{"formula": "Mn3Ni5", "sg": "Cmmm", "xc": "DFT-PBEsol", "volume [Å³/atom]": 11}
{"formula": "keatite (silicon(IV) oxide)", "xc": "DFT-PBEsol", "volume [Å³/atom]": 14, "expt.": "volume 13.34 Å³/atom (diffraction)"}
{"formula": "trigonal Ga3Al3P4Sb2", "sg": "P3m1, trigonal", "xc": "DFT-HSE06", "volume [Å³/atom]": 23}
{"formula": "monoclinic PdAuAg2Sn6", "sg": "P2, monoclinic", "case": "uniaxial strain ε = -1.6% along [100]", "xc": "DFT-PBEsol", "volume [Å³/atom]": 23}
{"formula": "beta-bismuth sesquioxide", "case": "uniaxial strain ε = -0.5% along [110]", "xc": "DFT-r2SCAN", "volume [Å³/atom]": 17, "expt.": "unstrained Bi2O3 (P-421c): volume 16.88 Å³/atom (diffraction)"}
{"formula": "orthorhombic In7P3As3Sb", "sg": "Imm2, orthorhombic", "xc": "GFN1-xTB (tight binding)", "volume [Å³/atom]": 28}
{"formula": "orthorhombic TaWMo4CuIr", "sg": "Pmm2, orthorhombic", "xc": "DFT-PBEsol", "volume [Å³/atom]": 15}
{"formula": "orthorhombic Ir2BC3", "sg": "Fmm2, orthorhombic", "xc": "DFT-r2SCAN", "remark": "doubtful: the cell isn't fully relaxed", "volume [Å³/atom]": 9}
{"formula": "rhombohedral LaFAt2", "sg": "R3m, rhombohedral", "xc": "r2SCAN+D3(BJ)", "volume [Å³/atom]": 33}
{"formula": "orthorhombic calcium zirconium trioxide", "case": "uniaxial strain ε = -0.8% along [010]", "xc": "DFT-r2SCAN", "volume [Å³/atom]": 13, "expt.": "unstrained CaZrO3 (Pnma): volume 12.87 Å³/atom (diffraction)"}
{"formula": "monoclinic Fe3RuNi8", "sg": "C2/m, monoclinic", "xc": "DFT-PBEsol", "volume [Å³/atom]": 11}
{"formula": "Y3Ru2In", "sg": "P4/mmm", "case": "+1% uniaxial strain along [100]", "xc": "DFT-PBEsol", "volume [Å³/atom]": 21}